Computed values

MACE-MPA-0 (machine-learned potential) run on TiHfIn (space group No. 129) finished: heat of formation = 0.02 eV per atom
r2SCAN+D3(BJ) run on Ti2Ta2SSe7 (space group P3m1), on the lattice of Hf2Ta2SSe7 finished: electronic DOS in a window of about ±0.4 eV centered on the Fermi energy = 0.467 states/eV per atom
PBEsol run on Al8Te3Se (space group Amm2) finished: V/N = 21.4 Å^3/atom
HSE06@PBE run on Ge7Si (space group Cm) finished: calculated lowest direct band-gap energy E_dir = 0.839 eV
r2SCAN+rVV10 run on La4SnPbO10 (space group No. 10), uniaxial strain ∥ [010]: +4.5%, transverse dimensions constant finished: reciprocal of the direction-averaged inverse hole effective mass = 1.919 m0, strain energy per atom = 25.25 meV atom⁻¹, uniaxial normal stress (compression negative) = 12.48 GPa
SG4 run on SnO2 (space group No. 61) finished: arithmetic mean of the Voigt and Reuss shear moduli = 71.35 GPa, Hill Young's modulus EH = 187.0 GPa, Poisson's ratio (Voigt–Reuss–Hill average) = 0.310, polycrystalline longitudinal sound velocity = 6.301 km s⁻¹, transverse sound velocity vt of the polycrystalline aggregate = 3.304 km s⁻¹ [observed: SnO2 (P42/mnm): shear modulus 101.8 GPa (single crystal, average of measured elastic constants), Young's modulus 263 GPa (298 K), Poisson's ratio 0.29 (298 K); SnO2 (cassiterite, P42/mnm): longitudinal speed of sound 6.95 km/s (mean value for mineral), transverse speed of sound 3.4 km/s (mean value for mineral)]
HSE06+D3(BJ) run on Te2Se (space group No. 164) finished: mean carrier speed at the Fermi energy = 6.376 10⁵ m/s
r²SCAN run on ordered In0.2Al0.8As0.8Sb0.2 (space group No. 119), (001)-plane biaxial strain: +0.8% finished: V/N = 25.4 Å^3/atom
PBEsol run on MnFe2PtPd2 (space group No. 99) finished: electronic DOS in a window of about ±0.4 eV centered on the Fermi energy = 0.835 states/eV per atom, maximum local spin moment = 3.612 Bohr magnetons
r2SCAN+D3(BJ) run on C7H5Br2NO2 (space group P-1), at 1 GPa finished: longest O–neighbour distance in the first coordination sphere = 1.002 Å, relative volume change = -6.476 %
PBEsol run on MnFe3Co3 (space group No. 42) finished: heat of formation = 0.05 eV per atom
optB88-vdW run on W2VS4Te2 (space group P3m1) finished: net magnetization = 0.09 μB per atom
r²SCAN run on Ga3Al4P6N (space group R3m) finished: mass density = 3.206 g/cm³, average nearest-neighbor distance ⟨dNN⟩ = 2.275 Å, cell length a = 3.782 Å, lattice constant c = 64.83 Å, ⟨d⟩ from the N site to its 4 NNs = 2.173 Å
PBEsol run on hexagonal FeGe, [11-20] axis strained uniaxially by +1.6% finished: electronic DOS in a window of about ±0.2 eV centered on the Fermi energy = 0.825 states/eV per atom, degree of spin polarisation around EF = -57.01 %, maximum local spin moment = 1.435 Bohr magnetons, strain energy per atom = 2.403 meV atom⁻¹, uniaxial normal stress (compression negative) = 3.255 GPa [observed: unstrained FeGe (P6/mmm): ordered moment 1.6 μB (single crystal, for Fe, 4.2 K, single-crystal neutron diffraction)]
MACE-MPA-0 (machine-learned potential) run on Ba2PtNiSb2 (space group P-6m2) finished: arithmetic mean of the Voigt and Reuss shear moduli = 21.42 GPa, Hill Young's modulus EH = 56.24 GPa, elastic tensor component C11 = 100.1 GPa, elastic tensor component C12 = 64.64 GPa, elastic tensor component C13 = 23.64 GPa, elastic tensor component C33 = 60.78 GPa
PBEsol run on Fe4CoMn4 (space group No. 139) finished: calculated E_gap = 0.00 eV
HSE06 run on Sc4RuCo3 (space group P4/mmm) (remark: doubtful) finished: electronic DOS in a window of about ±0.2 eV centered on the Fermi energy = 0.177 states/eV per atom
PET-OMat-S (machine-learned potential) run on Mg3Pt3Zn2 (space group No. 71) finished: V/N = 15.6 Å^3/atom
SG4 run on K2ZrCu2S4 (space group No. 12) (remark: doubtful: it includes the strain energy of another functional's geometry) finished: heat of formation = -1.08 eV per atom
HSE06 run on chalcopyrite CuAlTe2, ε_biax = +3% in the (001) plane, all other strains zero finished: calculated lowest direct band-gap energy E_dir = 1.903 eV, reciprocal of the direction-averaged inverse hole effective mass = 0.313 m0, strain energy per atom = 16.80 meV atom⁻¹, average in-plane normal stress (+ tensile, − compressive) = 2.988 GPa [observed: unstrained CuAlTe2 (I-42d): band gap 2.06 eV]
PBEsol run on MnIr2Ga4 (space group R-3m) finished: elastic tensor component C13 = 104.5 GPa, elastic tensor component C33 = 267.4 GPa, elastic tensor component C44 = 46.31 GPa, maximum local spin moment = 3.159 Bohr magnetons, Poisson's ratio (Voigt–Reuss–Hill average) = 0.354, polycrystalline longitudinal sound velocity = 4.585 km s⁻¹
RS-DDH run on LaYbH2O4 (space group No. 6), ε_biax = -2.4% in the (100) plane, all other strains zero (remark: 4f levels left out) finished: calculated E_gap = 6.28 eV
BEEF-vdW run on Sn2GeTeSe3 (space group No. 1), P1 atomic arrangement with 46% mixed pairs (remark: doubtful: it includes the strain energy of another functional's geometry) finished: heat of formation = -0.24 eV per atom
MACE-MPA-0 (machine-learned potential) run on pyrochlore Sc2Si2O7 (space group No. 227) finished: heat of formation = -3.24 eV per atom